SnO (No. 64), input structure: Cmce, No. 64; vdW-DF; cell volume per atom 21.3 Å3/atom; vs measured: SnO (P4/nmm): volume = 17.46 Å³/atom (diffraction)
zinc-blende GaAs (F-43m); GGA-PBE; cell volume per atom 23.7 Å3/atom; vs measured: volume = 22.59 Å³/atom (diffraction)